1. SnSiO4 (No. 5): MACE-MPA-0 (machine-learned potential) volume 19 Å³ per atom
2. wolframite-type ScTaO4 (P2/c): rev-vdW-DF2 calculated band gap 4.0 eV
3. Au2CuIn (P4/mmm), +2% biaxial strain in the (001) plane: PET-MAD-S 1.6 (machine-learned potential) volume 17 Å³ per atom
4. TiVO4 (No. 119): GGA-PBEsol lattice constant a 3.743 Å, lattice constant c 9.363 Å, density 4.121 g/cm³, mean distance to the nearest neighbour 1.909 Å, shortest distance from V to its first shell of neighbours 1.902 Å, longest distance from V to its first shell of neighbours 1.926 Å
5. MoReTe4 (No. 187): WC magnetic moment 0.1 μB per atom
6. In2AlGaMg2O8 (No. 6), uniaxial strain ∥ [001]: +1%: LDA (remark: doubtful) hole mass (harmonic mean over directions) 2.772 m_e
7. W3Se5S, 2D form, biaxial in-plane strain ε = +1%: GGA-PBE (remark: doubtful) ionization energy 5.1 eV
8. V2GeSn (No. 156): GGA-PBEsol density 6.494 g/cm³, mean distance to the nearest neighbour 2.525 Å, lattice constant a 4.019 Å, lattice constant c 5.359 Å, mean distance from the V site to its 4 nearest neighbours 2.587 Å
9. CdZnSeTe (No. 156), +2.25% (11-20) biaxial strain: GGA-PBE lattice constant a 4.416 Å, lattice constant c 7.311 Å, density 5.276 g/cm³, mean distance to the nearest neighbour 2.604 Å, shortest distance from Zn to its first shell of neighbours 2.517 Å, longest distance from Zn to its first shell of neighbours 2.709 Å
10. PdAu4Cu3Sn4 (No. 12), uniaxial strain ∥ [010]: -0.8%: GGA-PBE lattice constant a 5.891 Å, lattice constant b 13.08 Å, lattice constant c 5.903 Å, density 11.40 g/cm³, mean distance to the nearest neighbour 2.722 Å, shortest distance from Cu to its first shell of neighbours 2.675 Å
11. TaPt3S2Se6 (No. 6), +1% (010) biaxial strain: PBE+D3(BJ) volume 21 Å³ per atom
12. NaLi7O4 (Cm), +1% biaxial strain in the (010) plane, other dimensions held: GGA-PBE electron effective mass 0.65 electron masses
13. Li2BaSrF6 (No. 123): GGA-PBE calculated smallest direct gap 6.809 eV
14. MgMnGe2N4 (Cm): GGA-PBE (remark: not the ground state) mean distance from the Mn site to its 3 nearest neighbours 2.063 Å
15. Mg2CdBeS4 (No. 8): GGA-PBEsol (remark: without LO-TO splitting) highest zone-center phonon 503 cm⁻¹
16. InAlPAs (No. 160), -1% (0001) biaxial strain: GGA-PBEsol (remark: without LO-TO splitting) highest zone-center phonon 389 cm⁻¹
17. LiBiO3 (lithium bismuthate) (No. 167): HSE06@PBE calculated band gap 1.5 eV; vs experiment: LiBiO3 (Pccn): band gap 1.63 eV
18. Ga3AlAs4 (No. 156): GFN1-xTB (tight binding) volume 23 Å³ per atom
19. Ag2Ga3 (No. 164): GGA-PBE volume 20 Å³ per atom
20. Mg3Zn5O8 (No. 38): LDA calculated smallest direct gap 1.611 eV
21. CaCu5-type SrCu5, +1.5% (0001) biaxial strain: r²SCAN strain normal to the (0001) plane -1.166 %
22. CuAlO2 (P4/mmm): LDA (remark: doubtful: it includes the strain energy of another functional's geometry) formation energy -1.5 eV per atom
23. wurtzite cadmium sulfide (No. 186): PBE0 calculated band gap 2.8 eV; vs experiment: band gap 2.4 eV (greenockite)
24. Ag2PbSi (P63/mmc): GGA-PBE density of states within about 0.2 eV of the Fermi level 0.340 states/eV per atom
25. CrFeCl4 (No. 8): rev-vdW-DF2 density of states within about 0.2 eV of the Fermi level 0.597 states/eV per atom, spin polarisation near the Fermi level -51.60 %, largest spin moment on one atom 3.593 μB
26. InGaAl2N4 (No. 156), uniaxial strain ∥ [1-100]: -1%: GGA-PBEsol electron effective mass 0.20 electron masses
27. SnAl2SiO6 (No. 187), under 3 GPa: GGA-PBE volume 11 Å³ per atom
28. HfNb3N4 (Imm2), +1% biaxial strain in the (100) plane: PET-OMat-S (machine-learned potential) volume 11 Å³ per atom
29. Bi2Pd (No. 139): PBE+D3(BJ) volume 24 Å³ per atom; vs experiment: volume 24.46 Å³/atom (diffraction)
30. SnGeSeTe (Pmn21), +0.75% uniaxial strain along [100]: rev-vdW-DF2 calculated band gap 0.3 eV
31. ZrWSe5 (No. 107), under 3 GPa: GFN1-xTB (tight binding) volume 36 Å³ per atom
32. GeSi2 (No. 8): GGA-PBE calculated smallest direct gap 0.476 eV